Calculated properties

Ba2CoCuN [P4/mmm] | BEEF-vdW | N(E) within ~0.2 eV of EF: 0.503 states/eV per atom | G_Hill: 28.00 GPa | VRH Young's modulus: 71.56 GPa | elastic constant C11: 94.50 GPa | elastic constant C12: 22.33 GPa | elastic constant C13: 17.51 GPa
MgIrLi2 [P4/mmm] | optB86b-vdW (remark: doubtful) | N(E) within ~0.2 eV of EF: 0.456 states/eV per atom | mean Fermi velocity ⟨vF⟩: 5.525 10⁵ m/s
palladium monogermanide [F-43m, cubic] | LAK | N(E) within ~0.2 eV of EF: 0.449 states/eV per atom | mean Fermi velocity ⟨vF⟩: 9.518 10⁵ m/s
SnGeCSi₅ [P222, orthorhombic], +1.5% strain applied along the [001] axis | HSE06 | N(E) within ~0.2 eV of EF: 0.049 states/eV per atom
SnPbSeTe [P4/nmm, tetragonal] | TASK | median optical transition energy E_med: 2.304 eV
C₅H₁₀CdN₄O₄S₂ [P2₁2₁2₁, orthorhombic], at 6 GPa | rVV10 (remark: doubtful: two programs disagree under rVV10) | effective mass of electrons: 4.01 m_e
Sr2Pd4ZnPb3 [P-4m2] | HSE06 | formation energy from the elements: -0.62 eV atom⁻¹
LaAuS2 [Pnnm] | MACE-MPA-0 (machine-learned potential) (remark: without LO-TO splitting) | ω_max(Γ): 329 cm^-1
VPt3Se4Te4 [P3m1], no spin | LDA (remark: doubtful: it includes the strain energy of another functional's geometry) | energy relative to the solution obtained from ferromagnetic initial spins: 102.8 meV per V atom
magnesium indium telluride [I422, tetragonal], at 4 GPa | r2SCAN | atomic volume: 29.7 Å³ per atom
Al2B3N3As2 [R3m] | rev-vdW-DF2 | formation energy from the elements: -0.32 eV atom⁻¹
Hf2MnIn [P4/mmm] | PBEsol | θD from elastic constants: 256.8 K
Li₃RhH₆ [C2/m, monoclinic] | r2SCAN (remark: doubtful) | effective mass of electrons: 0.97 m_e
InAl₅PSb₅ [P3m1, trigonal] | AM05 (remark: doubtful: it includes the strain energy of another functional's geometry) | formation energy from the elements: -0.10 eV atom⁻¹
Rb₂FeF₅ [P4/mmm, tetragonal], -1.5% strain applied along the [001] axis | HSE06 | maximum spin magnetic moment on a single atom: 4.313 μB | elastic strain energy: 1.423 meV per atom | axial stress under uniaxial loading (tensile positive): -1.441 GPa [experiment: unstrained Rb2FeF5 (Pnma): ordered moment 3.5 μB (for Fe, extrapolated to 0 K)]
In2Ga2SSe3 [Pm], -3.6% biaxial strain in the (001) plane | rev-vdW-DF2 | orientationally averaged effective hole mass (harmonic average): 0.291 m_e | elastic strain energy: 20.87 meV per atom | mean in-plane stress (negative in compression): -3.647 GPa
CsPbCO₃H [P-6m2, hexagonal], at 1.5 GPa | PBEsol | atomic volume: 16.9 Å³ per atom
La3Ni2O7 [I4/mmm] | r2SCAN+rVV10 | magnetization M: 0.25 μ_B/atom
AgCNS [C2/c, monoclinic] | GW (G0W0 from r2SCAN) | computed energy band gap: 3.79 eV [experiment: AgCNS (C2/c): band gap 3.4 eV (powder, nanostructure, diffuse reflectance)]
LaCuO₃ [Pm-3m, cubic] | LDA | N(E) within ~0.2 eV of EF: 0.215 states/eV per atom
Ca₃PdGa₃Sn₂ [P-62m, hexagonal] | PET-MAD-S 1.6 (machine-learned potential) | formation energy from the elements: -0.63 eV atom⁻¹
CsAuHgS2 [Cmme] | HSE06 | computed energy band gap: 2.50 eV
CdTiSi₂O₇ [C2, monoclinic], cell parameters taken from CdZrSi₂O₇ | v2-sregTM | strong-absorption onset (α = 10 μm⁻¹): 3.012 eV | power reflection coefficient at 589 nm: 14.27 % | refractive index n (λ = 589 nm): 2.214 | k (589 nm): 0.000 | refractive index n (λ = 193 nm): 1.737 | k (193 nm): 0.730
Na₅InF₈ [I-4, tetragonal] | r2SCAN | atomic volume: 11.4 Å³ per atom